DFT results

Within PET-MAD-S 1.6 (machine-learned potential), ZnSnAsSb (R3m) is found to have an average volume per atom of 28.3 A^3/atom.
cubic Pb4TeS3 (Pm-3m, No. 221) was studied in DFT-PBE, where its average volume per atom equals 29.3 A^3/atom.
In the lab, YTaO4 (P2/c) shows a volume of 12.22 Å³/atom (diffraction). M'-YTaO4 was studied in PW91, where its average volume per atom equals 12.5 A^3/atom.
orthorhombic MnNiP (Pnma, No. 62) was studied in DFT-PBE, where its average volume per atom equals 11.4 A^3/atom.
Within PET-OMAD-S (machine-learned potential), HfZrTiN3 (Imm2) is found to have an average volume per atom of 10.9 A^3/atom.
Within DFT-r2SCAN, hexagonal TiRe2 (P63/mmc, No. 194) is found to have an average volume per atom of 16.1 A^3/atom.
Within AM05, orthorhombic Sc2GaN3 (Cmc21, No. 36) is found to have an average volume per atom of 12.5 A^3/atom.
Within SevenNet-0 (machine-learned potential), tetragonal LaBiAl2O6 (I-42m, No. 121) is found to have an average volume per atom of 11.0 A^3/atom.
Experimentally, BaTeO3 (P21/m) has a volume of 18.76 Å³/atom (diffraction). monoclinic BaTeO3 (P21/m, No. 11) was studied in SevenNet-0+D3(BJ) (machine-learned potential), where its average volume per atom equals 18.8 A^3/atom.
K3NaTeSeO8 (P3m1) was studied in r2SCAN+rVV10, where its average volume per atom equals 16.1 A^3/atom.
hexagonal Ta3Co3Ge2Si (P-62m, No. 189) was studied in SevenNet-l3i5 (machine-learned potential), where its average volume per atom equals 14.0 A^3/atom.
Within DFT-PBE, triclinic Te2Se (P1, No. 1) is found to have an average volume per atom of 31.6 A^3/atom.
TiCrSe2 (P-3m1) was studied in PET-OMat-S (machine-learned potential), where its average volume per atom equals 17.9 A^3/atom.
Within PET-MAD-S 1.6+D3(BJ) (machine-learned potential), monoclinic BiSb3Se2Te4 (Cm, No. 8) is found to have an average volume per atom of 31.4 A^3/atom.
As measured, Bi2Te2S (R-3m) has a volume of 32.29 Å³/atom (diffraction). Within PBE+D3(BJ), rhombohedral Bi2Te2S (R-3m, No. 166) is found to have an average volume per atom of 30.5 A^3/atom.
Within rev-vdW-DF2, monoclinic CrNbS2Se2 (P2/m, No. 10) is found to have an average volume per atom of 19.5 A^3/atom.